HSE06@PBE gives orthorhombic magnesium silicon nitride a computed electronic band gap of 5.5 eV. When it is measured, the band gap is 5.6 eV (X-ray emission and absorption).

GGA-PBE predicts that Nb7TiN8 (#10) has a density of states within about 0.4 eV of the Fermi energy of 0.428 states/eV per atom.

HSE06@PBE gives CdZnAl4O8 (Cm) a computed lowest direct bandgap of 3.716 eV.

GFN1-xTB (tight binding) gives MoSSe (#187) (+1.5% biaxial strain in the (0001) plane) (remark: doubtful: it relaxed to a cell whose proportions differ from the given one's by over 8%; without LO-TO splitting) a maximum zone-center phonon frequency (no LO-TO splitting) of 381 cm⁻¹. When MoSSe (P3m1) is measured, the highest zone-centre phonon is 442 cm⁻¹ (film, 1 layer, 10 K, Raman).

GGA-PBE gives a 2D sheet of ordered InSe0.75S0.25 (+4% biaxial strain in its plane) an average electron effective mass of 0.18 m_0.

GLLB-SC gives Cs2O (cesium monoxide) (#166) (+4.5% shear strain between [0001] and [1-100]) (remark: doubtful) a direction-averaged hole mass mh (harmonic mean) of 3.313 m_0.

GGA-PBEsol predicts that GeSi2O6 (C222) (+2% uniaxial strain along [010]) has a ΔE vs. the undeformed cell of 1.493 meV/atom and a uniaxial normal stress (compression negative) of 1.724 GPa.

HSE06@PBE predicts that SnGeO4 (P21/c) has a computed lowest direct bandgap of 2.438 eV.

SCAN predicts that a 2D sheet of ordered Ti0.5Hf0.5SSe has an E_vac − E_CBM of 5.7 eV.

GGA-PBEsol gives Ti2Zr3Hf2N7 (#12) (-3% uniaxial strain along [001]) a density of states within about 0.4 eV of the Fermi energy of 0.359 states/eV per atom, a ΔE vs. the undeformed cell of 15.21 meV/atom and a uniaxial normal stress (compression negative) of -14.79 GPa.

r²SCAN predicts that Ti2CaPbO6 (#123) has a computed lowest direct bandgap of 2.431 eV.

HSE predicts that ordered Mg0.25Hg0.25Zn0.5Te (#115) has a computed lowest direct bandgap of 1.574 eV.

GGA-PBE gives AlTaHfC (#187) (remark: doubtful) an E_rel (reference: P-3m1 ordering, 0% unlike pairs) of -24.44 meV/atom.

r²SCAN gives MnW (#65) a magnetization M of 0.8 μB per atom.

GGA-PBEsol predicts that ZrHfMgBaO6 (#82) has a cell volume per atom of 13 Å³ per atom.

PET-OMat-S (machine-learned potential) gives Cu2AgNi (#25) a cell volume per atom of 13 Å³ per atom.

GGA-PBEsol predicts that ordered In0.5Al0.5YN2 (#156) (P3m1 order with 30% unlike pairs) has a computed electronic band gap of 1.2 eV.

GGA-PBE predicts that ZrTiO4 (Cmmm) (-0.8% biaxial strain in the (100) plane) has a cell volume per atom of 12 Å³ per atom.

AM05 gives tetrataenite (FeNi) (+1.5% biaxial strain in the (001) plane) a density of states within about 0.2 eV of the Fermi energy of 0.663 states/eV per atom, a mean carrier speed at the Fermi energy of 4.434 10⁵ m/s, a spin polarisation near the Fermi level of -49.23 % and a maximum local spin moment of 2.607 Bohr magnetons. In the lab, unstrained Fe0.5Ni0.5 (alloy, Fm-3m) shows an ordered moment of 2.54 μB (single crystal, for Fe, 300 K, disordered, neutron scattering).

HSE03 gives In5Sb4Bi (#160) a computed electronic band gap of 0.0 eV.

HSE06@PBE gives a sheet of Sb2Te3 (+4% uniaxial strain in its plane, at right angles to a shortest lattice vector, other dimensions held) a computed lowest direct bandgap of 1.147 eV.

r2SCAN+rVV10 predicts that MnFe2Ni3 (P4/mmm) (+0.8% biaxial strain in the (001) plane) has a magnetization M of 1.8 μB per atom.

r2SCAN+D3(BJ) predicts that ordered Zr0.5Ti0.5Se2 (#10) has a cell volume per atom of 24 Å³ per atom. Experimentally, it has a volume of 23.13 Å³/atom (diffraction).

GGA-PBEsol gives Cu2ZnSnS4 (copper zinc tin sulfide) (#121) a cell volume per atom of 19 Å³ per atom. Measurements on Cu2ZnSnS4 (I-4) find a volume of 20.02 Å³/atom (293 K, diffraction).